Calculated properties

vdW-DF3-opt2 gives Li₂B₄O₇ (lithium tetraborate) (I4₁cd, no. 110) a volume of 8.9 Å³/atom. Experimentally, Li2B4O7 (I41cd) has a volume of 8.85 Å³/atom (diffraction).